Calculated properties

- BaPbHf2O6 (Amm2, no. 38): SevenNet-0 (machine-learned potential) average volume per atom 14.7 Å³ per atom
- ordered Sn0.5Si0.5C (P3m1, no. 156): MACE-MPA-0 (machine-learned potential) average volume per atom 13.5 Å³ per atom
- Sr3HfTi2O9 (P-3m1, no. 164): MACE-MPA-0 (machine-learned potential) average volume per atom 12.9 Å³ per atom
- β-quartz GeO2 (P6222, no. 180): rigid-ion Morse (force field) average volume per atom 17.1 Å³ per atom [experiment: GeO2 (P42/mnm): volume 9.21 Å³/atom (diffraction)]
- SrRuO3 (I4/mcm), -3% biaxial strain in the (001) plane: DFT (r2SCAN) average volume per atom 11.8 Å³ per atom [experiment: unstrained SrRuO3 (Pnma): volume 12.08 Å³/atom (diffraction)]
- C40 WSi2, +1% biaxial strain in the (11-20) plane: r2SCAN+rVV10 average volume per atom 13.5 Å³ per atom [experiment: unstrained WSi2 (I4/mmm): volume 13.48 Å³/atom (diffraction)]
- ordered Zr0.5Ti0.5O2 (P-4m2, no. 115), at 8 GPa: PET-OMAD-S (machine-learned potential) average volume per atom 10.0 Å³ per atom
- K2ZrWO6 (P4/mmm, no. 123): DFT-PBEsol average volume per atom 13.2 Å³ per atom
- ordered In0.5Ga0.5N (Pmn21, no. 31): DFT-PBEsol average volume per atom 13.5 Å³ per atom
- TaNbRu5Pt (Pmm2, no. 25), -3% biaxial strain in the (001) plane: DFT-PBE average volume per atom 14.5 Å³ per atom
- zinc blende InP (F-43m, no. 216): DFT-PBE average volume per atom 26.4 Å³ per atom [experiment: volume 25.41 Å³/atom (diffraction)]
- InGa2P3 (Imm2, no. 44): DFT (LDA) average volume per atom 21.2 Å³ per atom
- ordered PtCoSi0.5Ge1.5 (Pm, no. 6): PET-OMat-S (machine-learned potential) average volume per atom 14.7 Å³ per atom
- TaNb5N6 (P3m1, no. 156): MACE-MPA-0 (machine-learned potential) average volume per atom 12.9 Å³ per atom
- Ga2Al2Sb3P (P3m1): DFT-PBEsol average volume per atom 26.6 Å³ per atom
- ordered TiPtGe0.5Si0.5 (P-4m2, no. 115), +0.75% biaxial strain in the (001) plane: DFT-PBEsol average volume per atom 17.0 Å³ per atom